Computed values

Ta2W [Fmmm] by PET-OMat-S (machine-learned potential) → atomic volume 17 Å^3/atom
K2BiPb3 [R-3m] by PET-OMat-S (machine-learned potential) → atomic volume 37 Å^3/atom
InAl2N3 [P3m1] by GGA-PBE → atomic volume 12 Å^3/atom
MgPb4SnSe6 [P2/m] by GGA-PBE → atomic volume 28 Å^3/atom
CaN2 (calcium diazenide) [I4/mmm] by r²SCAN → atomic volume 13 Å^3/atom
B2PN [P4/mmm] by DFT-LDA → atomic volume 8 Å^3/atom
WN (tungsten mononitride) [P6_3mc] by MACE-MPA-0 (machine-learned potential) → atomic volume 12 Å^3/atom [lab value: WN (P-6m2): volume 10.23 Å³/atom (diffraction)]
Cd3SSeTe [P3m1] by Stillinger-Weber (force field) → atomic volume 29 Å^3/atom
Cd3HgTe4 [Cm] by SevenNet-l3i5 (machine-learned potential) → atomic volume 37 Å^3/atom
MoW2VS8 [Pmm2] by PBE+D3(BJ) → atomic volume 17 Å^3/atom
Mg3CdO4 [Pm-3m] by MACE-MPA-0 (machine-learned potential) → atomic volume 11 Å^3/atom
TiMoN [I-4m2] by MACE-MPA-0 (machine-learned potential) → atomic volume 12 Å^3/atom
SrSi2 [P4132] by PET-OMAD-S (machine-learned potential) → atomic volume 23 Å^3/atom [lab value: volume 23.04 Å³/atom (diffraction)]
orthorhombic copper(II) sulfide by GGA-PBE → atomic volume 17 Å^3/atom [lab value: volume 16.71 Å³/atom (8 K, diffraction)]
TiW2VO8 [Cm] by GGA-PBEsol → atomic volume 12 Å^3/atom
Co3IrGa12 [Amm2] by revPBE → atomic volume 17 Å^3/atom
Fe2Co4Ni [C2/m] by MEAM (force field) → atomic volume 11 Å^3/atom
MgCd2SeTe2 [P3m1] by GGA-PBE → atomic volume 33 Å^3/atom
FeCo3 [C2/c] by GGA-PBEsol → atomic volume 11 Å^3/atom
SnSiO4 [C222_1] by SevenNet-0 (machine-learned potential) → atomic volume 18 Å^3/atom
zincblende cadmium selenide [F-43m] by r²SCAN → atomic volume 29 Å^3/atom [lab value: CdSe (P63mc): volume 28.05 Å³/atom (diffraction)]
BiTeI [P3m1] by PBE+D3(BJ) → atomic volume 37 Å^3/atom
MnCoNi6 [P4/mmm] by MEAM (force field) → atomic volume 11 Å^3/atom
RbSnCl3 (rubidium tin trichloride) [P2_1/m] by GGA-PBEsol → atomic volume 32 Å^3/atom
KNaSbNbO6 [F-43m] by RPBE → atomic volume 13 Å^3/atom
zincblende indium phosphide by PET-OMat-S (machine-learned potential) → atomic volume 26 Å^3/atom [lab value: volume 25.41 Å³/atom (diffraction)]
YScTaNbO8 [P2] by TPSS → atomic volume 12 Å^3/atom
CsCl-type cesium bromide [Pm-3m] by GGA-PBEsol → atomic volume 38 Å^3/atom
Ga4AlSb2As3 [Cm] by MACE-MPA-0 (machine-learned potential) → atomic volume 26 Å^3/atom
GaScO3 [R32] by MACE-MPA-0 (machine-learned potential) → atomic volume 11 Å^3/atom
InGa5AsP2Sb3 [Cm] by SevenNet-l3i5 (machine-learned potential) → atomic volume 26 Å^3/atom
Cs2AgInBr2Cl4 [I4/mmm] by GGA-PBEsol → atomic volume 29 Å^3/atom